KAg$_{3}$S$_{2}$ (space group P-3m1)
functional: r2SCAN
volume: 27 Å³/atom

NaSnAs (space group P6$_{3}$mc)
functional: HSEsol
volume: 27 Å³/atom

CrTiOCl$_{7}$ (space group Imm2)
functional: PBE
volume: 41 Å³/atom

CuBe4Al (space group P63mc)
functional: r2SCAN
magnetic moment: 0.0 μB per atom

layered alpha-LiAlO$_{2}$
functional: diffusion Monte Carlo on cohesion (with LDA's fixed nodes, against r2SCAN)
diffusion Monte Carlo correction to the cohesive energy: -0.01 eV atom⁻¹

Rb$_{2}$CoPdCl$_{6}$ (space group Fm-3m)
functional: r2SCAN+U+rVV10
calculated energy band gap: 0.6 eV

GeAsF7 (space group R3m)
functional: rev-vdW-DF2
ρ$_{calc}$: 2.81 g/cm^3

Rb$_{2}$Na$_{4}$O$_{3}$ (space group R-3m)
functional: r2SCAN+rVV10
K$_{0}$: 17 GPa

LiIO3 (space group P63)
functional: r2SCAN, static, by perturbation theory
d$_{powder}$(ω = 0): 8.76 pm/V
largest zero-frequency second-harmonic coefficient d for co-polarized fields: 10.52 pm/V

Sc$_{2}$AlCrO$_{6}$ (space group R3)
functional: r2SCAN+U
volume: 10 Å³/atom

RhPSe (space group Pca2$_{1}$), spin polarisation off
functional: r2SCAN
ρ$_{calc}$: 7.13 g/cm^3
atomization energy per atom: 4.54 eV atom⁻¹
lab value: RhPSe (pyrite-type derivative): density 7.26 g/cm³ (298 K, ordered, X-ray density)

Pb2MoO5 (space group C2/m)
functional: r2SCAN
ΔH$_{f}$: -1.8 eV atom⁻¹
lab value: formation enthalpy -1274 kJ/mol, or -1.651 eV/atom (298.15 K, solution calorimetry)

Gd4Ag15In5 (space group P3m1)
functional: r2SCAN
volume: 21 Å³/atom

RbNbWO6 (space group P3)
functional: r2SCAN
ΔH$_{f}$: -2.6 eV atom⁻¹

W$_{4}$Re$_{3}$B$_{3}$ (space group P6$_{3}$mc), spin polarisation off
functional: r2SCAN
ΔH$_{f}$: -0.2 eV atom⁻¹

Mn$_{4}$Sb$_{2}$Te (space group I-4m2)
functional: r2SCAN+rVV10
max. atomic moment: 4.34 μB
J$_{s}$: 0.00 T
energy of the lowest non-ferromagnetic order relative to the ferromagnetic state: -241 meV per magnetic atom

MgMnSiO$_{4}$ olivine
functional: r2SCAN+U
ΔH$_{f}$: -2.9 eV atom⁻¹

Mg$_{3}$SiSe$_{4}$Cl$_{2}$ (space group Pnma)
functional: r2SCAN
volume: 23 Å³/atom

EuSb2O4Cl (space group P4/mmm)
functional: r2SCAN
ρ$_{calc}$: 6.43 g/cm^3
signed distance to the hull of all other phases (positive above): 32 meV/atom
atomization energy per atom: 4.47 eV atom⁻¹

CsCoO2 (space group Fdd2)
functional: r2SCAN+U
max. atomic moment: 2.70 μB
J$_{s}$: 0.00 T
energy of the lowest non-ferromagnetic order relative to the ferromagnetic state: -292.7 meV per magnetic atom
lab value: CsCoO2 (Cmce): ordered moment 2.628 μB (for Co, 300 K, neutron powder diffraction)

CrCl (space group I-4m2)
functional: r2SCAN
magnetic moment: 0.0 μB per atom

LiLaO$_{2}$ (space group Cmcm)
functional: r2SCAN
ρ$_{calc}$: 5.26 g/cm^3
signed distance to the hull of all other phases (positive above): 100 meV/atom
atomization energy per atom: 5.74 eV atom⁻¹

RbAuI$_{2}$ (space group I-42m)
functional: HSE06
calculated energy band gap: 3.2 eV

NiTeO$_{4}$ (space group I4$_{1}$/a)
functional: a study of an altermagnet's splitting in HSE06 (with r2SCAN's k-mesh correction)
remark: from a coarse k-mesh
average altermagnetic spin splitting (HSE06): 0.037 eV